Calculated properties

* SmVO4 in I41/a: DFT-PBEsol cell volume per atom 12.2 Å³ per atom; vs experiment: SmVO4 (I41/amd): volume 13.89 Å³/atom (diffraction)
* AcCBr in C2/m: r2SCAN+rVV10 cell volume per atom 27.4 Å³ per atom
* LaCd<sub>2</sub>SbO<sub>6</sub> in R3, No. 146: PBE0 cell volume per atom 13.5 Å³ per atom
* CaCu<sub>2</sub>S<sub>2</sub> in P-3m1, No. 164: DFT-r2SCAN cell volume per atom 17.1 Å³ per atom
* Ba2Ga2I in P63/mmc: r2SCAN+rVV10 cell volume per atom 33.9 Å³ per atom
* TeOBr2 in C2/m: r2SCAN+rVV10 cell volume per atom 25.0 Å³ per atom
* YC2 in C2/m: DFT-r2SCAN cell volume per atom 13.1 Å³ per atom; vs experiment: YC2 (I4/mmm): volume 13.95 Å³/atom (diffraction)
* SnSiP in P-3m1: optB86b-vdW cell volume per atom 22.4 Å³ per atom